Calculated properties

Formula	Symmetry	System	Functional	Remark	Result	experimental value
ordered Ba0.5Sr0.5Sc2O4	P-31m, #162	-	r2SCAN meta-GGA	-	average volume per atom 16.7 Å³/atom	-
dicobalt boride (Co2B)	I4/mcm, #140	NSP calculation	N12	-	density of states within about 0.4 eV of the Fermi energy 1.650 states/eV per atom; energy relative to the ferromagnetically initialized state 53.23 meV per Co atom	-
LaY2RhPd2Al3	Amm2	-	mBEEF	-	average volume per atom 20.2 Å³/atom	-
Ga4BP5	R3m	-	AK13	-	computed band-gap energy 1.03 eV	-
In3Bi3Te5Se	Cm, #8	-	PET-OMAD-S (machine-learned potential)	-	bulk modulus K 30 GPa	-
C2H4O2SSe	Pc, #7	under 6 GPa pressure	r2SCAN+D3(BJ)	-	average volume per atom 9.4 Å³/atom	C2H4O2SSe (Pc) at ambient pressure: volume 11.87 Å³/atom (173 K, diffraction)
IrTeBr	P3m1, #156	-	r2SCAN meta-GGA	doubtful: it includes the strain energy of another functional's geometry	formation energy -0.42 eV atom⁻¹	-
La3Al15Si5O37	Cc, #9	-	HSE06 hybrid DFT	-	density 4.224 g cm⁻³; average distance from each atom to its closest neighbor 1.762 Å; a-axis lattice constant 22.16 Å; cell length b 11.39 Å; lattice constant c 9.680 Å; cell angle beta (conventional cell) 90.50 °	-
InAl5PSb5	P3m1	-	r2SCAN meta-GGA	-	computed minimum direct band gap 0.147 eV	-
GdPt3Ge	P4mm, #99	-	DFT (PBEsol)	-	transverse acoustic velocity vT in polycrystalline form 1.939 km/s; Debye characteristic temperature from elastic data 244.9 K	-
lithium gallium selenide (LiGaSe2)	I-42d, #122	using the LiAlSe2 cell parameters	r2SCAN meta-GGA	-	direction-averaged hole mass mh (harmonic mean) 0.487 m0	-
C19H14F6N2	P-1	at 0.5 GPa	DFT-LDA	-	direction-averaged hole mass mh (harmonic mean) 3.257 m0	-
BaPd3Ni2	P6/mmm, #191	-	r2SCAN meta-GGA	-	formation energy -0.18 eV atom⁻¹	-
ordered CaZnS1.5Se0.5	P3m1, #156	-	GLLB-SC	-	me* 0.22 m0	-
GaAl2N3	P3m1, #156	-	DFT (PBEsol)	-	frequency of the lowest Γ-point optical mode (negative values denote imaginary frequencies) 144.6 cm⁻¹; ε∞ (isotropic average) 4.984; polarization-averaged long-wavelength refractive index 2.232; birefringence (ne − no) -0.003	GaAl2N3 (alloy, P63mc): refractive index 2.174 (film, in the basal plane, prism coupling at 632.8 nm)
Ti5Ta	P-62m, #189	uniaxial strain ε = +2.4% along [0001]	EAM (force field)	-	energy relative to the unstrained structure 5.227 meV/atom; axial stress under uniaxial loading (tensile positive) 3.944 GPa	-
MnPd3Ag4	Immm	spins alternating (110) planes	DFT (PBEsol)	-	density of states within about 0.4 eV of the Fermi energy 0.361 states/eV per atom; maximum atom-resolved spin moment 3.977 Bohr magnetons; E − EFM (FM-initialized reference) 29.51 meV per Mn atom	-
Hf3Co6B3Si2Ge	Fmm2, #42	-0.75% (001) biaxial strain	LDA+SOC	-	density of states within about 0.4 eV of the Fermi energy 0.505 states/eV per atom; energy relative to the unstrained structure 1.648 meV/atom; average in-plane stress (tensile positive) -3.227 GPa	-
AgAuNiSb	P3m1, #156	-	HSE06 hybrid DFT	-	formation energy 0.19 eV atom⁻¹	-
B20 chromium monogermanide	P213, #198	under 6 GPa pressure	r2SCAN meta-GGA	-	density of states within about 0.2 eV of the Fermi energy 0.636 states/eV per atom; spin polarization near EF -3.88 %; maximum atom-resolved spin moment 1.949 Bohr magnetons	-
NaCl-type lanthanum nitride	-	-	AM05	-	computed band-gap energy 0.00 eV	-
Rb2KNb3O9	P3m1, #156	under 3 GPa pressure	HSE06 hybrid DFT	-	computed minimum direct band gap 4.124 eV; median optical transition energy 9.428 eV	-
Fe2InSi	P4/mmm, #123	NSP calculation	PBEsol+SOC	-	relative energy vs. the run started from ferromagnetic order 16.85 meV per Fe atom	-
ordered TiCl1.5Br1.5	Amm2, #38	-	BEEF-vdW	-	formation energy -1.59 eV atom⁻¹	-
Ga5Al3Se7S	P3m1	at 1 GPa	r2SCAN meta-GGA	-	computed band-gap energy 1.23 eV	-
CaBi2S4	I422	-	DFT (PBEsol)	-	formation energy -0.61 eV atom⁻¹	-
HfVSnS6	P3m1	spins ferromagnetic	r2SCAN+D3(BJ)	-	computed band-gap energy 0.00 eV	-
Co2Sn	P63/mmc	on the lattice of Co2Ge	r2SCAN meta-GGA	-	magnetic moment per atom 0.41 μ_B/atom	unstrained Co2Sn (P63/mmc): saturation moment per atom 0.2667 μB (polycrystal, 10 K, magnetometry)
Ir3Si	I4/mcm, #140	-2% (110) biaxial strain	r2SCAN meta-GGA	-	out-of-plane strain ε⊥ for the (110) orientation 1.810 %	-
Pt8CuAg	P4/m, #83	-	MACE-MPA-0 (machine-learned potential)	-	average volume per atom 15.4 Å³/atom	-
Ba2FeF6	I4/mmm, #139	-	HSE06 hybrid DFT	-	computed band-gap energy 3.82 eV	-
Au8In3Sn	R3m, #160	-	HSE06 hybrid DFT	-	average volume per atom 20.5 Å³/atom	-